According to PBEsol, HfTa2AlC4 (P1) (P1 order with 50% unlike pairs) has an enthalpy of formation of -0.49 eV atom⁻¹.

According to r2SCAN+D3(BJ), C$_{2}$H$_{6}$Br$_{5}$SeTa (Cmc2$_{1}$) has an average volume per atom of 19.8 Å³ per atom.

At the PBEsol level, Ce$_{2}$CuRuSi$_{2}$ (P$\bar{4}$m2) (-0.75% biaxial strain in the (001) plane) shows a net spin moment of 0.20 Bohr magnetons per atom.

At the r2SCAN level, ClF$_{3}$Sn (Cmcm) (at 3 GPa) shows a calculated smallest direct gap of 2.859 eV.

According to PET-MAD-S 1.6 (machine-learned potential), S$_{8}$W$_{5}$ (C2/m) has a lowest optical phonon frequency at Γ (imaginary shown as negative) of -80.44 1/cm.

At the r2SCAN level, AsBr2SbSr4 (I-4m2, No. 119) shows a bulk modulus of 28 GPa.

According to GAM, FeLaO$_{3}$ (R$\bar{3}$c) (remark: doubtful) has an enthalpy of formation of -2.06 eV atom⁻¹. When FeLaO3 (Pnma) is measured, the formation enthalpy is -1351 kJ/mol (compiled experimental thermochemistry).

According to MACE-MPA-0 (machine-learned potential), TiNiSi-type GePtTi (+4.5% shear strain between [001] and [100]) has an E$_{strained}$ − E$_{unstrained}$ of 8.063 meV per atom and a shear stress τ of 3.569 GPa.

At the r2SCAN level, Al$_{2}$CaS$_{4}$ (I422) (-1.6% uniaxial strain along [100]) shows a calculated smallest direct gap of 4.202 eV. In experiments on unstrained Al2CaS4 (Fddd), the band gap is 4.83 eV (single crystal, 13 K, optical absorption).

At the r2SCAN level, Ag$_{8}$In$_{5}$Ni (Amm2) (at 20 GPa) shows a N(E) within ~0.4 eV of E$_{F}$ of 0.288 states/eV per atom.

According to rev-vdW-DF2, Se$_{5}$V (Cmcm) (spins alternating (001) planes) has a max. atomic spin moment m$_{s}$ of 1.068 Bohr magnetons and an energy relative to the ferromagnetically initialized configuration of -1.23 meV per V atom.

According to CHGNet 0.3.0+D3(BJ) (machine-learned potential), langasite-type Al$_{3}$NbO$_{14}$Si$_{2}$Sr$_{3}$ (remark: without LO-TO splitting) has a highest Γ-point phonon frequency of 928 1/cm.

According to LDA, Ni$_{2}$Ta$_{3}$V (Fmm2) (remark: doubtful: it includes the strain energy of another functional's geometry) has an enthalpy of formation of -0.16 eV atom⁻¹.

According to r2SCAN, Co$_{4}$Mn$_{3}$Pt (P$\bar{4}$m2) (remark: doubtful) has a N(E) within ~0.2 eV of E$_{F}$ of 0.431 states/eV per atom, a spin polarization near E$_{F}$ of -44.44 % and a max. atomic spin moment m$_{s}$ of 3.887 Bohr magnetons.

According to HSE06, AgLi$_{5}$O$_{4}$ (C2/m) has a threshold energy for strong absorption (10 per micrometer) of 3.547 eV, an optical reflectivity at a wavelength of 589 nm of 12.64 %, a refractive index n (λ = 589 nm) of 2.104, an imaginary part of the refractive index at 589 nm of 0.000, a refractive index n (λ = 193 nm) of 1.250 and an imaginary part of the refractive index at 193 nm of 0.564.

At the r2SCAN+D3(BJ) level, C$_{30}$H$_{32}$N$_{2}$O$_{2}$ (P$\bar{1}$) (at 4 GPa) (remark: doubtful: two programs disagree under rVV10) shows a b of 7.843 angstrom and a lattice constant c of 9.379 angstrom.

At the HSE06 level, LuOPZn (R$\bar{3}$m) shows an average volume per atom of 16.0 Å³ per atom.

At the HSE06 level, AuBaP (I$\bar{4}$m2) (remark: without LO-TO splitting) shows a highest Γ-point phonon frequency of 320 1/cm.

At the r2SCAN level, Cr$_{2}$ILiO$_{6}$ (R3) (remark: doubtful) shows a hole effective mass (harmonic mean over directions) of 3.225 m_e.

According to rev-vdW-DF2, PS3F (Pc) (+3.6% biaxial strain in the (100) plane) has a hole effective mass (harmonic mean over directions) of 1.178 m_e, an E$_{strained}$ − E$_{unstrained}$ of 3.475 meV per atom and a ⟨σ$_{∥}$⟩ (tension positive) of 0.623 GPa.

According to HSEsol, La$_{2}$LiMgRu$_{2}$Si$_{4}$ (C222) has a calculated E$_{g}$ of 0.00 eV.

According to r2SCAN-L, AlAg5Zn2 (I4/mmm) (on the lattice of MgAg5Zn2) (remark: doubtful: the k-mesh, or the interpolation on it, may be too coarse) has a N(E) within ~0.2 eV of E$_{F}$ of 0.235 states/eV per atom.

According to HSE03, AlCo$_{4}$W (F$\bar{4}$3m) (remark: doubtful: the cell isn't fully relaxed) has a net spin moment of 1.25 Bohr magnetons per atom.

At the r2SCAN level, Cs$_{2}$Li$_{4}$MoO$_{6}$ (P$\bar{3}$m1) shows an electron band mass of 1.40 m_e.